Simulation summary

At the PBE level, Ti2SnSiO8 (I-4m2) shows an ε∞ (isotropic average) of 6.386, an orientationally averaged refractive index in the long-wavelength limit of 2.527 and a Δn (ne − no) of 0.010.
At the PBEsol level, AlInS3 (R3c, #161) shows an ε∞ (isotropic average) of 8.352 and an orientationally averaged refractive index in the long-wavelength limit of 2.890.
In experiments on NaF (Fm-3m), the electronic permittivity is 1.7 (from n squared) and the refractive index is 1.3255 (at 589 nm, 293 K). At the LDA level, B1 sodium fluoride shows an ε∞ (isotropic average) of 1.890, an orientationally averaged refractive index in the long-wavelength limit of 1.375 and a Δn (ne − no) of 0.000.
In experiments on BaS (Fm-3m), the electronic permittivity is 4.64 (rock-salt) and the refractive index is 2.155 (at 589 nm). At the PBEsol level, rock salt barium sulfide (Fm-3m, #225) shows an ε∞ (isotropic average) of 4.997, an orientationally averaged refractive index in the long-wavelength limit of 2.235 and a Δn (ne − no) of 0.000.
Measurements on LaAlO3 (R-3c) find an electronic permittivity of 4.51 (perovskite, single crystal, FTIR reflectivity with factorized TO-LO fit). At the PBEsol level, rhombohedral lanthanum aluminate shows an ε∞ (isotropic average) of 4.755.
At the PBEsol level, YGaO3 (R32, #155) shows an ε∞ (isotropic average) of 4.436, an orientationally averaged refractive index in the long-wavelength limit of 2.106 and a Δn (ne − no) of -0.080.
According to PBE, Li8S3O (Pm-3m, #221) has an ε∞ (isotropic average) of 3.787.
At the PBE level, BaSrHfTiO6 (Pmmm, #47) shows an ε∞ (isotropic average) of 5.373 and an orientationally averaged refractive index in the long-wavelength limit of 2.318.
According to r2SCAN+D4, Cs6TeSF2 (Fm-3m, #225) has an ε∞ (isotropic average) of 3.565.
At the PBE level, Na2LaLuO4 (I-4m2, #119) shows an ε∞ (isotropic average) of 3.764, an orientationally averaged refractive index in the long-wavelength limit of 1.940 and a Δn (ne − no) of 0.033.
At the PBE level, Cs2SnBr2ClI3 (Fmm2, #42) (remark: doubtful) shows an ε∞ (isotropic average) of 3.675 and an orientationally averaged refractive index in the long-wavelength limit of 1.917.
According to PBE, TiSiC2 (P63mc, #186) (remark: doubtful) has an ε∞ (isotropic average) of 14.74 and an orientationally averaged refractive index in the long-wavelength limit of 3.839.
According to PBE, La2AlGaO6 (R-3, #148) has an ε∞ (isotropic average) of 4.735.
At the PBEsol level, Cd2GeSiO6 (R3) shows an ε∞ (isotropic average) of 4.419 and an orientationally averaged refractive index in the long-wavelength limit of 2.102.
Experimentally, KH (Fm-3m) has a refractive index of 1.453 (cubic, at 589 nm). At the PBEsol level, KH (Fm-3m) shows an ε∞ (isotropic average) of 2.846, an orientationally averaged refractive index in the long-wavelength limit of 1.687 and a Δn (ne − no) of 0.000.
According to PBE+D3(BJ), Sb2AsPO8 (Pm) has an ε∞ (isotropic average) of 4.129 and an orientationally averaged refractive index in the long-wavelength limit of 2.032.
At the PBEsol level, Cu4In3AlO8 (P2/m, #10) (remark: doubtful) shows an ε∞ (isotropic average) of 5.504 and an orientationally averaged refractive index in the long-wavelength limit of 2.346.
According to PBE, Zn4SiGe3N8 (P1, #1) has an ε∞ (isotropic average) of 5.660 and an orientationally averaged refractive index in the long-wavelength limit of 2.379.
At the PBE level, Ga3AlN4 (Pm, #6) shows an ε∞ (isotropic average) of 5.563 and an orientationally averaged refractive index in the long-wavelength limit of 2.358.
At the PBEsol level, GeSiN2O (Cc, #9) shows an ε∞ (isotropic average) of 3.712.
According to LDA, GaAlB4N6 (P3m1, #156) has an ε∞ (isotropic average) of 5.079 and an orientationally averaged refractive index in the long-wavelength limit of 2.254.
When LaH3O3 (P63/m) is measured, the refractive index is 1.76 (at 589 nm). According to PBEsol, hexagonal LaH3O3 has an ε∞ (isotropic average) of 3.503, an orientationally averaged refractive index in the long-wavelength limit of 1.872 and a Δn (ne − no) of 0.075.
In experiments on Si3N4 (P63/m), the electronic permittivity is 4. In experiments on Si3N4 (phase not stated), the refractive index is 2 (at 500 nm). According to AM05, willemite-II silicon nitride (I-43d, #220) has an ε∞ (isotropic average) of 4.736, an orientationally averaged refractive index in the long-wavelength limit of 2.176 and a Δn (ne − no) of 0.000.
Experimentally, CsH2AsO4 (tetragonal, I-42d) has a refractive index of 1.572 (at 633 nm, in the basal plane). At the r2SCAN level, cesium dihydrogen arsenate (P21/m, #11) shows an ε∞ (isotropic average) of 2.481 and an orientationally averaged refractive index in the long-wavelength limit of 1.575.
In experiments on BeSe (F-43m), the electronic permittivity is 6.1. According to PBEsol, zinc blende beryllium selenide (F-43m, #216) has an ε∞ (isotropic average) of 6.123, an orientationally averaged refractive index in the long-wavelength limit of 2.474 and a Δn (ne − no) of 0.000.
At the PBEsol level, β-Zn2V2O7 (C2/m) shows an ε∞ (isotropic average) of 5.601 and an orientationally averaged refractive index in the long-wavelength limit of 2.367.
At the PBE level, Sn2GeSiO8 (Pm) (remark: doubtful) shows an ε∞ (isotropic average) of 4.412.
According to r2SCAN, YLuO3 (C2/m, #12) has an ε∞ (isotropic average) of 4.167 and an orientationally averaged refractive index in the long-wavelength limit of 2.041.
At the r2SCAN+D3(BJ) level, Rb2PtCl3Br3 (R3m, #160) shows an ε∞ (isotropic average) of 3.184.
At the PBEsol level, CuAg3I4 (P-43m, #215) (remark: doubtful) shows an ε∞ (isotropic average) of 5.939.
In experiments on LiTaO3 (R3c), the electronic permittivity is 4.5 (single crystal, in the basal plane, 300 K, infrared reflectivity fit), the refractive index is 2.1834 (single crystal, at 600 nm) and the size of the birefringence is 0.002 (at 632.8 nm). At the PBEsol level, ferroelectric lithium tantalate shows an ε∞ (isotropic average) of 5.189, an orientationally averaged refractive index in the long-wavelength limit of 2.278 and a Δn (ne − no) of 0.033.
At the LDA level, Zn3CdTe4 (P-43m, #215) (remark: doubtful) shows an ε∞ (isotropic average) of 9.305 and an orientationally averaged refractive index in the long-wavelength limit of 3.050.